Computed values

r²SCANh run on SrMg2Al2N4 (No. 8) finished: enthalpy of formation = -1.26 eV/atom
HSE run on ordered ZnSe0.8S0.2 (No. 44) finished: computed electronic band gap = 2.57 eV; vs experiment: ZnSe0.8S0.2 (P63mc): band gap 2.84 eV (nanostructure, UV-vis absorption edge)
r²SCAN run on W3Al (No. 223) finished: transport spin polarization (negative if minority spins dominate) = 0.00 %, minimum plasma frequency over all directions = 4.64 eV, ωp (maximum over directions) = 4.64 eV, bulk resistivity times mean free path, ρ0λ = 13.3 10⁻¹⁶ Ω m², ρλ figure of merit along the optimum axis = 13.3 10⁻¹⁶ Ω m², product of bulk resistivity and mean free path along the least favourable axis = 13.3 10⁻¹⁶ Ω m²
HSEsol run on silver tellurite (No. 14) finished: enthalpy of formation = -0.56 eV/atom
GW (G₀W₀@HSE06) run on CaAgAs (No. 62), start: HSE06 finished: computed electronic band gap = 0.36 eV
r²SCAN run on Ba3Fe3TaSi2O14 (No. 150) finished: bulk modulus B0 = 93 GPa
Boltzmann equation in r²SCAN+rVV10, with Bi's mass set to 138.9 run on matlockite-type bismuth oxyiodide, temperature: 300, mass of: Bi, mass: 138.9 finished: average lattice thermal conductivity at 300 K (BTE, r2SCAN) with the atomic mass of one element changed = 3.31 W/m·K, largest eigenvalue of κ_lat (r2SCAN, phonon BTE, T = 300 K, one element's mass altered) = 4.68 W/m·K, κ_lat along the lowest-conductivity axis (T = 300 K, BTE, r²SCAN, mass of one atomic species changed) = 0.56 W/m·K, lattice thermal conductivity anisotropy κ_max/κ_min at 300 K with one element's mass changed (BTE, r2SCAN) = 8.35, mean phonon thermal conductivity of the isotopically pure crystal at 300 K from the Boltzmann transport equation in r2SCAN, with the mass of one element altered = 3.31 W/m·K, r²SCAN BTE mode-averaged phonon linewidth normalized by frequency at 300 K with mass substitution on one element = 4.56 %
strained cells' stresses (r²SCAN) run on BaIn2Sb4 (No. 62), temperature: 900, bands: hse06, carriers: holes, doping: 19 finished: longitudinal modulus M passed to AMSET = 61 GPa
r²SCAN run on PtSi3P2 (No. 1) finished: max. principal κL (300 K, BTE, r2SCAN) = 30.13 W/m·K
r²SCAN+rVV10 run on YSb3Se6 (No. 11), temperature: 300 finished: lattice thermal conductivity κL in the c direction at 300 K from the phonon BTE with the r2SCAN functional = 0.65 W/m·K
r²SCAN run on Sc3IrAl3Ge2 (No. 189) finished: shear modulus = 85 GPa, elastic modulus (E) = 204 GPa
r²SCAN run on V2C (P-3m1), (01-12) surface finished: work function Φ = 3.99 eV
r²SCAN run on Mg6GeO8 (No. 225) finished: bulk modulus B0 = 151 GPa
r²SCAN run on Sc6Fe2Al (Immm) finished: theoretical density = 3.70 g/cc, energy above the lowest-energy combination of other phases = 54 meV per atom, cohesive energy = 4.25 eV/atom, density of states at the Fermi level = 0.77 per eV per atom
r²SCAN run on Y6BiO12 (No. 148) finished: computed electronic band gap = 0.00 eV
r²SCAN+rVV10 run on lanthanum sulfide (No. 62) finished: max. principal κL (300 K, BTE, r2SCAN) = 3.85 W/m·K
r²SCAN run on alpha-Al2O3 (R-3c) finished: V/N = 8.5 Å^3/atom; vs experiment: volume 8.50 Å³/atom (diffraction)
r²SCAN+rVV10 run on Ca2Ga2SeS4 (No. 164) finished: phononic thermal conductivity κph parallel to the crystallographic a axis at 300 K from the BTE at the r2SCAN level = 10.64 W/m·K, κph(300 K) parallel to b from the Peierls–Boltzmann equation at the r²SCAN level = 10.64 W/m·K, lattice thermal conductivity κL in the c direction at 300 K from the phonon BTE with the r2SCAN functional = 1.65 W/m·K, r2SCAN BTE mean free path Λ50 at 50% thermal conductivity accumulation at 300 K = 41.9 nm, average lattice thermal conductivity κL at 300 K without isotope scattering (Boltzmann transport equation, r2SCAN) = 7.78 W/m·K, relative weight of four-phonon processes in the scattering of heat-conducting phonons at 300 K (r2SCAN Boltzmann transport) = 6.8 %
an optimally tuned hybrid (PBE-based) run on Rb2ThMo3O12 (No. 15) finished: tuned percentage of short-range HF exchange = 24.3 %, spread of the WF selected for tuning = 1.15 Å²
r²SCAN run on HfSnO4 (No. 13) finished: shear modulus = 88 GPa, elastic modulus (E) = 230 GPa
Boltzmann equation in r²SCAN run on GdTiSbO6 (No. 149) finished: fractional contribution of intermode tunnelling to κph at T = 300 K from the phonon Boltzmann equation in r2SCAN = 3.36 %, mean ratio of phonon line width to phonon frequency at 300 K (DFT-BTE, r2SCAN) = 1.75 %
Boltzmann equation in r²SCAN, with Ba's mass set to 87.6 run on BaGa2O4 (P21/m), temperature: 300, mass of: Ba, mass: 87.6 finished: relative coherence contribution to the lattice thermal conductivity at 300 K (BTE, r2SCAN, one element's mass changed) = 7.91 %, 4-phonon to total scattering rate ratio τ_4ph⁻¹/τ_tot⁻¹ for heat-carrying modes with one element's mass rescaled (phonon BTE, r2SCAN, 300 K) = 6.3 %, κ-weighted median phonon MFP at 300 K with mass substitution on one element (Boltzmann transport, r2SCAN meta-GGA) = 34.2 nm, κph,a (300 K, r2SCAN BTE, modified mass for one atomic species) = 8.97 W/m·K, κL along b at 300 K (r2SCAN, phonon BTE, modified mass for one element) = 6.09 W/m·K, κL along c at 300 K (r2SCAN BTE, mass of one atomic species changed) = 4.10 W/m·K
DD-RSH-CAM with spin-orbit coupling run on Sc4Ge3O12 (No. 2) finished: computed DD-RSH-CAM minimum direct gap minus fundamental gap = 0.04 eV
Boltzmann equation in PET-MAD, on a structure that the potential relaxed and DFT didn't run on zinc oxide (No. 186), temperature: 300 finished: off-diagonal fraction κOD/κL at 300 K (phonon Boltzmann transport, MLFF) = 0.24 %, relative contribution of four-phonon processes to the scattering of heat-carrying modes at 300 K, from the Boltzmann transport equation with a machine-learned potential = 14.9 %, thermal-conductivity-weighted median phonon mean free path at 300 K from the BTE with a machine-learning interatomic potential = 132.0 nm, κL along a at 300 K (MLIP, BTE) = 49.64 W/m·K, lattice thermal conductivity κb at 300 K from BTE calculations with an ML potential = 49.64 W/m·K, c-axis lattice thermal conductivity at 300 K from the Boltzmann transport equation with a machine-learned potential = 63.14 W/m·K; vs experiment: ZnO (wurtzite, P63mc): thermal conductivity 60 W/(m K) (in the basal plane), thermal conductivity 69 W/(m K) (along c)